- ordered AlP0.2As0.4Sb0.4 (space group #44): PBEsol theoretical minimum direct band gap 0.551 eV
- wurtzite AlN (space group #186): HSEsol theoretical E_gap 5.5 eV; vs expt.: band gap 6.2 eV (wurtzite, 298 K)
- ordered Hf0.75Zr0.25O2 (space group #115), +3% isotropic strain within the (100) plane: SevenNet-0 (machine-learned potential) elastic strain energy 11.89 meV per atom, ⟨σ_∥⟩ (tension positive) 4.884 GPa
- YAlN2 (space group #12): PET-OMAD-S (machine-learned potential) lowest Γ-point phonon frequency excluding acoustic modes (imaginary reported as negative) 152.2 cm⁻¹
- ZrSnGe3SiN8 (space group #6): PET-OMat-S (machine-learned potential) formation energy -0.3 eV atom⁻¹
- Tl3ClBr2 (space group #187), -1.2% isotropic strain within the (0001) plane: PET-MAD-S 1.6 (machine-learned potential) elastic strain energy 0.793 meV per atom, ⟨σ_∥⟩ (tension positive) -0.295 GPa
- Sb6S2Se3Te4 (space group Cm): HSE06 (remark: doubtful: the gap is so narrow that the bands may be crossed or inverted) theoretical E_gap 0.0 eV
- GeTiO3 (space group #148), -2% isotropic strain within the (0001) plane: rev-vdW-DF2 directionally averaged hole effective mass (harmonic mean) 0.587 m_0, elastic strain energy 9.324 meV per atom, ⟨σ_∥⟩ (tension positive) -5.145 GPa
- Si2GeO6 (space group C222), at 20 GPa: revPBE+D3(BJ) theoretical E_gap 3.0 eV
- Pb2ZrNbO6 (space group #160): AM05 (remark: doubtful: it includes the strain energy of another functional's geometry) relative energy vs. the P4/mmm polymorph -13.26 meV per atom
- Hf3Co3Ge2Si (space group #189): MS2 density of states at the Fermi level 0.497 states/eV per atom, spin polarization around the Fermi energy -45.09 %
- ScIn2GaO6 (space group R3), -3.6% biaxial strain in the (0001) plane, other dimensions held: SevenNet-l3i5 (machine-learned potential) (remark: without LO-TO splitting) ω_max(Γ) 678 cm⁻¹
- Pt3Hg (space group #221), +0.8% isotropic strain within the (111) plane: PET-OMAD-S (machine-learned potential) elastic strain energy 1.489 meV per atom, ⟨σ_∥⟩ (tension positive) 1.857 GPa
- Ge13Si3 (space group P3m1): LDA theoretical E_gap 0.0 eV
- Ti2PtPdSi2 (space group #31), +3% isotropic strain within the (100) plane: PET-OMAD-S (machine-learned potential) cell volume per atom 15 Å³/atom
- Sn2GeSi (space group P-4m2), +0.5% biaxial strain in the (001) plane: PBE+D3(BJ) lowest Γ-point phonon frequency excluding acoustic modes (imaginary reported as negative) 53.26 cm⁻¹
- 2H-SnS2 (space group #164), ε_[11-20] = -2%, uniaxial: PBE+D3(BJ) elastic strain energy 3.371 meV per atom, σ_uniaxial (tensile > 0) -2.438 GPa
- Fe2Co2PtNi3 (space group #99), ε_[001] = -1%, uniaxial: EAM (force field) cell volume per atom 11 Å³/atom
- LiAlO2 (space group P41212), +1% biaxial strain in the (001) plane, other dimensions held: PBEsol average nearest-neighbor distance 1.816 Å, minimum distance from Al to its nearest neighbors 1.768 Å, maximum first-shell bond length around aluminum 1.781 Å
- zinc-blende GeC (space group #216), +2% isotropic strain within the (001) plane: LDA electron band mass 0.34 m_0
- ordered Sn0.25Si0.75 (space group #115): SevenNet-l3i5 (machine-learned potential) cell volume per atom 24 Å³/atom
- rhombohedral Bi2Se3: GFN1-xTB (tight binding) B_0 45 GPa; vs expt.: bulk modulus 53 GPa (rhombohedral tetradymite, 300 K, high-pressure powder XRD)
- ZrVC2 (space group #166): PBE a-axis length 3.144 Å, unit-cell edge length c 15.34 Å, density 6.306 g/cm^3, average nearest-neighbor distance 2.184 Å
- MnFeCo3Pd3 (space group #99): PBEsol density 10.08 g/cm^3, average nearest-neighbor distance 2.506 Å, a-axis length 3.731 Å, unit-cell edge length c 7.180 Å, average distance from the Pd site to its 12 nearest neighbors 2.662 Å